{"formula": "hexagonal Mn3GeSn2", "sg": "P6/mmm", "case": "Sb_Sn center, substitution level 1/12", "xc": "DFT (LDA)", "average DOS within approximately ±0.4 eV of the Fermi level [states/eV per atom]": 0.864, "spin polarization near E_F [%]": 4.42, "net μ_spin per cell [Bohr magnetons]": 38.97, "highest spin magnetic moment among all atomic sites [Bohr magnetons]": 2.257}
{"formula": "tetragonal UOTe", "sg": "P4/nmm", "case": "Cl_O center, substitution level 1/8", "xc": "DFT-HSE06", "remark": "doubtful", "average DOS within approximately ±0.4 eV of the Fermi level [states/eV per atom]": 0.121, "spin polarization near E_F [%]": 92.29}
{"formula": "LaNi6Si4", "sg": "P-6m2", "case": "neutral Ni vacancy (12-fold site), 33-atom cell", "xc": "DFT-HSE06", "average DOS within approximately ±0.4 eV of the Fermi level [states/eV per atom]": 0.430}
{"formula": "monoclinic CoPt3Ni2Al6", "sg": "C2/m", "case": "Ge_Al center (next to 2 Co, 2 Ni and 4 Pt), substitution level 1/12", "xc": "DFT-PBEsol", "remark": "not the ground state", "average DOS within approximately ±0.4 eV of the Fermi level [states/eV per atom]": 0.445, "spin polarization near E_F [%]": -9.65, "net μ_spin per cell [Bohr magnetons]": 1.551, "highest spin magnetic moment among all atomic sites [Bohr magnetons]": 0.717}
{"formula": "tetragonal Y2Au3Zn4Al", "sg": "P-4m2", "case": "Ni_Zn center (site 3 of 3), substitution level 1/16", "xc": "DFT-r2SCAN", "average DOS within approximately ±0.4 eV of the Fermi level [states/eV per atom]": 0.462}
{"formula": "W2TiMoSi4", "sg": "Pmm2", "case": "neutral Ti vacancy (next to 6 Si, 2 Ti and 4 W), 32-atom cell", "xc": "DFT-HSE06", "average DOS within approximately ±0.4 eV of the Fermi level [states/eV per atom]": 0.289}
{"formula": "tetragonal Ba2ZnGa4Si3", "sg": "P-4m2", "case": "V_Si^{0} center (5-fold site), 30-atom supercell", "xc": "DFT (LDA)", "average DOS within approximately ±0.4 eV of the Fermi level [states/eV per atom]": 0.371}
{"formula": "hexagonal IrAl3", "sg": "P63/mmc", "case": "Co_Ir center, 25% Co doping", "xc": "LAK", "average DOS within approximately ±0.4 eV of the Fermi level [states/eV per atom]": 0.198}
{"formula": "orthorhombic Sc2Pd2Ga", "sg": "Immm", "case": "Ga_i^{0} center, 30-atom supercell", "xc": "DFT-PBEsol", "average DOS within approximately ±0.4 eV of the Fermi level [states/eV per atom]": 0.660}
{"formula": "trigonal YIrBi", "sg": "P31m", "case": "Hf_Y center, substitution level 1/9", "xc": "r2SCAN+SOC", "average DOS within approximately ±0.4 eV of the Fermi level [states/eV per atom]": 0.431}
{"formula": "tetragonal Y2Co2Ga", "sg": "P4/mbm", "case": "V_Co^{0} center, 30-atom supercell", "xc": "DFT-PBEsol", "remark": "doubtful: it relaxed to a cell whose proportions differ from the given one's by over 8%", "average DOS within approximately ±0.4 eV of the Fermi level [states/eV per atom]": 0.914, "spin polarization near E_F [%]": -9.04, "net μ_spin per cell [Bohr magnetons]": 2.984, "highest spin magnetic moment among all atomic sites [Bohr magnetons]": 0.494}
{"formula": "Fe4CoNi11", "sg": "C2/m", "case": "neutral Ni vacancy (site 2 of 5), 48-atom cell", "xc": "DFT-r2SCAN", "average DOS within approximately ±0.4 eV of the Fermi level [states/eV per atom]": 0.541, "spin polarization near E_F [%]": -51.42, "net μ_spin per cell [Bohr magnetons]": 64.89, "highest spin magnetic moment among all atomic sites [Bohr magnetons]": 3.220}
{"formula": "Ta3B4", "sg": "Immm", "case": "Sr substituting for Ta (7-fold site), 1 in 15", "xc": "N12", "average DOS within approximately ±0.4 eV of the Fermi level [states/eV per atom]": 0.241}
{"formula": "tetragonal BaAgAl3", "sg": "I4mm", "case": "V_Ba^{0} center, 25-atom supercell", "xc": "WC", "average DOS within approximately ±0.4 eV of the Fermi level [states/eV per atom]": 0.466}
{"formula": "YRh2Zn3", "sg": "P6/mmm", "case": "neutral Rh vacancy, 36-atom cell", "xc": "r2SCAN+rVV10+SOC", "average DOS within approximately ±0.4 eV of the Fermi level [states/eV per atom]": 0.551}
{"formula": "hexagonal Ni2Ge", "sg": "P63/mmc", "case": "Mg_Ge center, substitution level 1/12", "xc": "DFT-PBEsol", "average DOS within approximately ±0.4 eV of the Fermi level [states/eV per atom]": 0.572}
{"formula": "tetragonal TaMo7", "sg": "P4/mmm", "case": "V_Mo^{0} center (site 1 of 4), 32-atom supercell", "xc": "DFT-HSE06", "average DOS within approximately ±0.4 eV of the Fermi level [states/eV per atom]": 0.493}
{"formula": "triclinic Cu2Ag2Al3", "sg": "P1", "xc": "r2SCAN+SOC", "average DOS within approximately ±0.4 eV of the Fermi level [states/eV per atom]": 0.269, "mixing energy relative to Ag4Al3 and Cu4Al3 in the R3 structure [meV/atom]": 32.37}
{"formula": "monoclinic TaW2S6", "sg": "Cm", "xc": "HSE06+D3(BJ)", "remark": "doubtful: the average over energy may be far from the value at the Fermi level itself, and can even change the other way", "average DOS within approximately ±0.4 eV of the Fermi level [states/eV per atom]": 0.204}
{"formula": "cubic Ru2GeSi", "sg": "Fm-3m", "xc": "TM", "average DOS within approximately ±0.4 eV of the Fermi level [states/eV per atom]": 0.186}
{"formula": "rhombohedral Mg2YCu2Ge2", "sg": "R-3m", "case": "As_Ge center, substitution level 1/14", "xc": "DFT-r2SCAN", "average DOS within approximately ±0.4 eV of the Fermi level [states/eV per atom]": 0.202}
{"formula": "hexagonal ZrCr6P4", "sg": "P-6m2", "xc": "DFT-HSE06", "average DOS within approximately ±0.4 eV of the Fermi level [states/eV per atom]": 0.639}
{"formula": "orthorhombic YGa4Al", "sg": "Pmma", "case": "V_Ga^{0} center (next to 4 Al, 6 Ga and 2 Y), 48-atom supercell", "xc": "HISS", "average DOS within approximately ±0.4 eV of the Fermi level [states/eV per atom]": 0.299}
{"formula": "tetragonal LaNiSiN", "sg": "P4/nmm", "case": "C_N center, substitution level 1/8", "xc": "AM05+U", "average DOS within approximately ±0.4 eV of the Fermi level [states/eV per atom]": 0.450}
{"formula": "trigonal Ta3W3C2N4", "sg": "P3m1", "case": "Cl_N center (site 3 of 4), substitution level 1/16", "xc": "r2SCAN+rVV10", "average DOS within approximately ±0.4 eV of the Fermi level [states/eV per atom]": 0.228}
{"formula": "tetragonal NbPd5Al", "sg": "P4/mmm", "case": "Zn_Pd center (11-fold site), substitution level 1/20", "xc": "DFT-PBEsol", "average DOS within approximately ±0.4 eV of the Fermi level [states/eV per atom]": 0.698}
{"formula": "L12 Fe3Ge", "xc": "DFT-HSE06", "average DOS within approximately ±0.4 eV of the Fermi level [states/eV per atom]": 0.366, "spin polarization near E_F [%]": -28.32, "highest spin magnetic moment among all atomic sites [Bohr magnetons]": 3.004, "experimental value": "ordered moment 2.2 μB (for Fe, by magnetisation measurements)"}
{"formula": "IrRhCuSi", "sg": "F-43m", "case": "Mn substituting for Cu, 1 in 8", "xc": "DFT-HSE06", "average DOS within approximately ±0.4 eV of the Fermi level [states/eV per atom]": 0.227, "spin polarization near E_F [%]": -0.01, "net μ_spin per cell [Bohr magnetons]": 4.736, "highest spin magnetic moment among all atomic sites [Bohr magnetons]": 4.131}
{"formula": "orthorhombic YMnGe", "sg": "Pnma", "case": "Mo_Mn center, substitution level 1/8", "xc": "vdW-DF-C09", "average DOS within approximately ±0.4 eV of the Fermi level [states/eV per atom]": 0.806, "spin polarization near E_F [%]": -6.93, "net μ_spin per cell [Bohr magnetons]": 2.159, "highest spin magnetic moment among all atomic sites [Bohr magnetons]": 2.985}
{"formula": "tetragonal Ca2SnBi4", "sg": "I4/mmm", "case": "V_Bi^{0} center, 28-atom supercell", "xc": "DFT (LDA)", "average DOS within approximately ±0.4 eV of the Fermi level [states/eV per atom]": 0.486}
{"formula": "Mg2Sc3Ag3", "sg": "P-1", "case": "neutral Ag-on-Sc antisite (next to 6 Ag, 4 Mg and 4 Sc), 32-atom cell", "xc": "DFT-HSE06", "average DOS within approximately ±0.4 eV of the Fermi level [states/eV per atom]": 0.515}
{"formula": "tetragonal Ca4SnP", "sg": "P4/mmm", "case": "V_P^{0} center, 24-atom supercell", "xc": "DFT-HSE06", "average DOS within approximately ±0.4 eV of the Fermi level [states/eV per atom]": 0.371}